Crystal  Space group  Theory  Volume [Å³ per atom]  experiment
GaAl2SbP2  P3m1, trigonal  PET-OMat-S+D3(BJ) (machine-learned potential)  22.9  -
Hf  Fm-3m, cubic  PBEsol  21.5  Hf (P63/mmc): volume = 22.35 Å³/atom (diffraction)